DFT results

DFT-PBEsol predicts that Pt3IrBa2Ge4 (P-4m2) has a density of states within about 0.4 eV of the Fermi energy of 0.545 states/eV per atom. DFT-PBEsol predicts that an Al(Zn) center (site 2 of 4) in ordered Hg0.2Zn0.8Te (Cm) (substituted fraction x = 1/12) has a lattice parameter a of 7.571 angstrom, a b of 4.382 angstrom, a lattice constant c of 17.91 angstrom, an average nearest-neighbor distance at the 4-coordinate dopant site of 2.679 angstrom and a relative change in mean atomic volume of 1.433 %. DFT-PBEsol gives the Ga2NiBa(001) surface (Cmcm) (d_slab = 3.5 Å) a vacuum work function of 3.38 eV. DFT-HSE06 gives Cd3Pb3S4Se2 (Cm) a theoretical largest gap near EF of 1.720 eV and a theoretical energy separation between the highest filled and lowest empty states of 1.720 eV. HSE12s gives the ZrY2Mg6(11-20) surface (P6/mmm) (d_slab = 8.9 Å) a vacuum work function of 3.73 eV. DFT-HSE06 predicts that Ga substituting for In (next to 3 Bi, 6 In and 3 Sn) in In3SnBi (C2/m) (1 in 18) (remark: doubtful: it includes the strain energy of another functional's geometry) has a substitutional energy of 0.30 eV. WC predicts that delafossite CoPtO2 has a density of states within about 0.4 eV of the Fermi energy of 0.248 states/eV per atom. TM predicts that a nanosheet of ordered Sn0.5Ge0.5SSe (Cm) (1 ML) (remark: doubtful: it includes the strain energy of another functional's geometry) has an E_form of -0.33 eV/atom. HSE03 predicts that a sheet of Te2As2Se (R-3m) (1 layer) has a theoretical smallest direct gap of 1.257 eV. DFT-r2SCAN predicts that a S(O) center (site 2 of 4) in UI2O8 (P21/c) (substituted fraction x = 1/32) has a substitutional energy of 3.52 eV. DFT-PBEsol predicts that ordered HfTa0.5Nb1.5WSi2 (Pm) has a polycrystalline longitudinal elastic wave velocity vl of 5.619 km s⁻¹, a vt (polycrystal) of 3.116 km s⁻¹ and a Debye temperature (elastic) of 410.3 K. Measurements on GeO2 (P3221) find a volume of 13.54 Å³/atom (298 K, diffraction). DFT-PBEsol gives α-quartz germania a volume of 13.6 Å³ per atom.